Computed values

formula, symmetry, system, theory, remark, result, observed
Li₂MgSiS₄, I4̄, under biaxial strain of +1% in the (001) plane, HSE06, doubtful, directionally averaged hole effective mass (harmonic mean) 1.254 m_0, -
Ti₂MoGe₂Si₄, C222, under biaxial strain of -1.5% in the (100) plane, PBEsol, -, D(E) averaged from about 0.2 eV below to about 0.2 eV above EF 0.285 states/eV per atom; total energy per atom referenced to zero strain 8.836 meV atom⁻¹; direction-averaged in-plane stress σip (positive for tension) -6.861 GPa, -
C4H9NO2Se, P-1, "+1% uniaxial strain along [010], other dimensions held", HSE06+D3(BJ), -, effective mass of electrons 1.95 m_0, -
CrCo3, Pmmn, -, PBEsol, doubtful; without LO-TO splitting, highest-frequency Γ mode without LO–TO splitting 320 cm-1, -
Ag₅SbO₄Se, P4/nmm, -, MACE-MPA-0 (machine-learned potential), -, lowest zone-center optical phonon frequency (negative if imaginary) 22.39 cm-1, -
YPtP, P6̄m2, -, PBEsol, -, "stiffness matrix element C13 83.45 GPa; stiffness matrix element C33 155.4 GPa; stiffness matrix element C44 59.94 GPa; Poisson's ratio from the Hill-averaged bulk and shear moduli 0.325; speed of sound (longitudinal, polycrystalline) 4.755 km/s; aggregate shear-wave velocity VS 2.420 km/s", -
Hf₃VCo₄, P4/mmm, -, HSE06, -, calculated energy band gap 0.0 eV, -
CoRu8, I4/mmm, -, HSE06, doubtful: it includes the strain energy of another functional's geometry, formation energy per atom 0.3 eV per atom, -
9R perovskite BaSiO₃, -, "(0001) biaxial strain, ε∥ = +1.5%, ε⊥ = 0", TM, -, effective mass of electrons 0.40 m_0, -
Zr₃TaV₈, R3m, -, PBEsol, -, mean atomic volume 16 Å³ per atom, -
MoSi₇C₈, P3m1, -, r²SCAN, -, formation energy per atom -0.2 eV per atom, -
C₆BrI₂N₃O₆, C2, -, N12, doubtful: it includes the strain energy of another functional's geometry, formation energy per atom 0.1 eV per atom, -
Sc3Ga, P63/mmc, -, SevenNet-0 (machine-learned potential), -, formation energy per atom -0.4 eV per atom, -
tetragonal BaMoO₄, -, under biaxial strain of +3% in the (001) plane, HSE06, -, unit-cell parameter a 5.791 angstrom; c-axis lattice parameter 12.42 angstrom; mass density 4.742 g/cm^3; average nearest-neighbour interatomic distance 1.927 angstrom; shortest bond length from O to its first coordination sphere 1.765 angstrom; longest O–neighbour distance in the first coordination sphere 1.765 angstrom, "unstrained BaMoO4 (I41/a): a = 5.56 Å (powder XRD), density 4.975 g/cm³ (298 K)"
Li₂HfF₆, P3̄1m, P = 3 GPa, PET-OMAD-S (machine-learned potential), -, mean atomic volume 10 Å³ per atom, "Li2HfF6 (P-31m) at ambient pressure: volume 11.06 Å³/atom (293 K, diffraction)"
La₃O, P6₃22, in the unit cell of Y₃O, SevenNet-l3i5 (machine-learned potential), -, arithmetic mean of the Voigt and Reuss shear moduli 6.25 GPa; Young's modulus (Voigt–Reuss–Hill average) 18.34 GPa; stiffness matrix element C11 90.70 GPa; stiffness matrix element C12 85.01 GPa; stiffness matrix element C13 90.66 GPa; stiffness matrix element C33 138.4 GPa, -